Task: estimate the PBEsol result for cubic Lu-Ga compound LuGa3 [Pm-3m].
Answer: V/N 17.8 Å^3/atom
Experimentally, it has a volume of 18.11 Å³/atom (diffraction).

Q: What does PBE give for Al4GeO8 [C2/m]?
A: The mh* (harmonic average over directions) is 5.210 m₀.

Q: What does PBE give for Al substituting for Fe (site 2 of 2) in Fe2S3O12 [R-3] (1 in 4)?
A: The total magnetic moment per cell is 15 μB and the largest local magnetic moment (spin contribution) is 4.038 μB.

Q: What does MACE-MPA-0 (machine-learned potential) give for tetragonal Al4As3PO16 [I-4]?
A: The V/N is 17.2 Å^3/atom.

Task: estimate the revPBE result for trigonal ordered CdSe0.5Te0.5(11-20) [P3m1] (9.1 Å thick).
Answer: E_vac − E_CBM 3.98 eV

Q: What does r2SCAN give for hexagonal Ag-Zn compound AgZn2(10-10) [P63/mmc] (4.4 Å thick)?
A: The mean NN distance is 2.606 Å, the z_max − z_min of the slab's atomic positions is 3.126 Å and the minimum nearest-neighbour distance is 2.443 Å.

Task: estimate the PBEsol result for orthorhombic ordered Hf0.25Zr0.25Ti0.5GeSi [C222].
Answer: DOS near EF (about ±0.4 eV) 0.351 states/eV per atom and mixing enthalpy with respect to F222 ZrTiGe2Si2 and F222 HfTiGe2Si2 0.008 meV atom⁻¹

Q: What does PBE give for rhombohedral ordered Hg0.5Zn0.5S0.5Se0.5(11-20) [R3m] (8.1 Å thick) (remark: doubtful: it includes the strain energy of another functional's geometry)?
A: The surface energy is 0.20 J m-2.

Q: What does PBE+D3(BJ) give for rhombohedral BiSbSeS2 [R3m]?
A: The bulk elastic modulus is 39 GPa.

Task: estimate the LDA result for rhombohedral GaBSb2(11-20) [R3m] (8.0 Å thick).
Answer: ionisation energy 4.87 eV

Task: estimate the PBEsol result for hexagonal Co-Cu compound CoCu [P-6m2].
Answer: single-crystal elastic constant C11 339.4 GPa, single-crystal elastic constant C12 187.3 GPa, single-crystal elastic constant C13 109.5 GPa, single-crystal elastic constant C33 346.5 GPa and single-crystal elastic constant C44 54.67 GPa

Task: estimate the LAK result for bromine incorporated on the sulfur sublattice (Br_S) in CdI2-type hafnium disulphide (-3% (0001) epitaxial strain, dopant fraction 1/18) (remark: doubtful: it includes the strain energy of another functional's geometry).
Answer: substitution energy 0.46 eV

Task: estimate the RPBE+D3 result for La12AlGaAs2 [I4/mmm].
Answer: DOS near EF (about ±0.4 eV) 1.197 states/eV per atom

Q: What does LDA give for face-centered cubic palladium?
A: The DOS near EF (about ±0.2 eV) is 2.178 states/eV per atom and the average band velocity magnitude at EF is 2.909 10⁵ m/s.

Q: What does HSE06 give for monoclinic magnesium metavanadate [C2/m]?
A: The theoretical widest DOS gap near the Fermi level EF is 4.120 eV and the theoretical energy of the lowest unoccupied state relative to the highest occupied state is 4.120 eV.

Q: What does PBEsol give for monoclinic AuTeI(001) [P21/c] (10.7 Å thick)?
A: The ionisation energy is 5.80 eV.

Task: estimate the r2SCAN result for the (010) surface of Ti2N2O [Cc] (7.7 Å film).
Answer: surface energy 1.39 J m-2

Task: estimate the PBE result for a neutral Tl-on-Ga antisite in ZnTlGaO4 [R3m] (28-atom cell).
Answer: mean outward displacement of first-shell atoms from the defect site 0.190 Å and largest atomic shift in the host crystal 0.199 Å

Q: What does PBEsol give for InAuS3 [Cc]?
A: The CBM effective mass is 0.71 m₀.

Task: estimate the PBE result for rhombohedral NaBiSSe(11-20) [R3m] (8.2 Å thick).
Answer: ionisation energy 4.78 eV

Q: What does rSCAN give for a 2D form of 1T-titanium diselenide (2-layer) (remark: doubtful)?
A: The vacuum work function is 5.51 eV.

Task: estimate the PBEsol result for the neutral gallium vacancy (V_Ga) (site 2 of 3) in rhombohedral ordered In0.5Ga1.5O3 [R3] (40-site supercell).
Answer: mean outward displacement of first-shell atoms from the defect site 0.170 Å and largest atomic shift in the host crystal 0.206 Å

Q: What does LDA give for the (001) surface of Rh [Fm-3m] (23.0 Å film) (remark: doubtful: it includes the strain energy of another functional's geometry)?
A: The surface energy is 3.03 J m-2.

Task: estimate the HSE06 result for iodine incorporated on the sulfur sublattice (I_S) (site 3 of 4) in trigonal ordered In0.25Ga0.75S [P3m1] (substituted fraction x = 1/16) (remark: doubtful).
Answer: total magnetic moment per cell 0.493 μB and largest local magnetic moment (spin contribution) 0.042 μB